DFT results

Be2STe3Zn2 (R3m), shear strain of +3.38% between the [11-20] and [0001] directions by DFT-HSE06 -> calculated smallest direct gap 1.673 eV, elastic strain energy 2.490 meV per atom, tangential stress 1.012 GPa
Hg3PbS2Se2 (Cmm2) by AM05 -> calculated smallest direct gap 0.805 eV
BiS2 (C2/m), -0.8% strain applied along the [001] axis by GW (G0W0 from r²SCAN) -> calculated smallest direct gap 1.792 eV
MgO3Ti perovskite (Pnma) by RS-DDH -> calculated smallest direct gap 3.970 eV [experimental value: MgO3Ti (geikielite, R-3): band gap = 3.7 eV]
BiBr6InRb2 (Fm-3m) by M06-2X -> calculated smallest direct gap 3.159 eV, median energy of optical transitions 6.669 eV
Ba2GeSe2S2 (P21/m) by evGW0@PBEsol -> calculated smallest direct gap 3.342 eV
CdNb2O6 (C2/m) by DFT-HSE06 -> calculated smallest direct gap 4.826 eV, median energy of optical transitions 8.869 eV
CN6O (Pnma) by vdW-DF3-opt1 -> calculated smallest direct gap 3.546 eV
KS2Sc (C2), in the KAlS2 lattice by r²SCAN0 -> calculated smallest direct gap 4.173 eV
C6H18BGaO (P2_1/c) by revPBE0 -> calculated smallest direct gap 7.771 eV
Al3AsGa4P6 (R3m) by DFT-PBEsol -> calculated smallest direct gap 1.516 eV
Cd4Se7TeZn4 (Pmm2) by evGW@r²SCAN -> calculated smallest direct gap 1.664 eV
Al2LaO6Sc (P-3m1) by DFT-PBEsol -> calculated smallest direct gap 3.890 eV
Kr (Im-3m) by evGW0@r²SCAN -> calculated smallest direct gap 12.22 eV [experimental value: Kr (Fm-3m): band gap = 11.6 eV (exciton series limit in absorption and reflection)]
CdSnSeTe, sheet, +1% biaxial strain in its plane by DFT (LDA) -> calculated smallest direct gap 0.358 eV
Al4InP4Sb (R3m) by DFT-HSE06 -> calculated smallest direct gap 1.441 eV, orientationally averaged effective hole mass (harmonic average) 0.282 m0
3R-AgInO2, shear strain of +3.38% between the [1-100] and [11-20] directions by HSE12s -> calculated smallest direct gap 2.782 eV [experimental value: unstrained AgInO2 (3-layer polytype, R-3m): smallest direct gap = 3.0 eV (powder, diffuse reflectance)]
NbO5V (P4/nmm), +1.5% strain applied along the [100] axis by MN12-SX -> calculated smallest direct gap 3.046 eV
H4Hg2N2BrCl (Pmm2), -2.4% biaxial strain in the (001) plane by DFT-HSE06 -> calculated smallest direct gap 3.742 eV, orientationally averaged effective hole mass (harmonic average) 0.804 m0, elastic strain energy 3.140 meV per atom, mean in-plane normal stress in the tension-positive convention -1.189 GPa
SbNSe (P21/c), +1% biaxial strain in the (001) plane by HSE06+D3(BJ) -> calculated smallest direct gap 1.775 eV
C10H8Br2Cl2N2Pt (P-1), at 4 GPa by revTPSS -> calculated smallest direct gap 1.765 eV
antifluorite CMg2, -2% strain applied along the [111] axis by DFT-r2SCAN -> calculated smallest direct gap 1.967 eV
CdO3Sn (R-3c), ε_biax = +1% in the (0001) plane by TASK -> calculated smallest direct gap 2.237 eV [experimental value: unstrained CdO3Sn (Pnma): band gap = 3.0 eV (powder)]
N4Sn3 (Pnma) by DFT-HSE06 -> calculated smallest direct gap 1.498 eV [experimental value: N4Sn3 (γ, spinel, Fd-3m): band gap = 1.6 eV (direct, approximate)]
2H-WTe2 (P63/mmc) by TASK -> calculated smallest direct gap 1.144 eV
C4H5N3O5 (P-1) by RS-DDH -> calculated smallest direct gap 4.998 eV
rock-salt ZnO (Fm-3m) by LDA+U -> calculated smallest direct gap 3.311 eV [experimental value: ZnO (P63mc): band gap = 3.44 eV]
Ga5InSe3Te3 (Cm), at 1 GPa by HSEsol -> calculated smallest direct gap 1.482 eV
zincblende MgTe, -3% strain applied along the [111] axis by DFT-HSE06 -> calculated smallest direct gap 3.135 eV, elastic strain energy 4.666 meV per atom, axial stress under uniaxial loading (tensile positive) -1.412 GPa [experimental value: unstrained MgTe (F-43m): band gap = 3.6 eV]
Sc2In2N3F3 (C2) by DFT-HSE06 -> calculated smallest direct gap 3.173 eV, median energy of optical transitions 6.965 eV
AlAs6BGa4 (P3m1) by DFT-PBEsol (remark: doubtful: the gap is so narrow that the bands may be crossed or inverted) -> calculated smallest direct gap 0.092 eV
Ba4BiOP (I4mm) by DFT-HSE06 -> calculated smallest direct gap 1.149 eV, orientationally averaged effective hole mass (harmonic average) 0.314 m0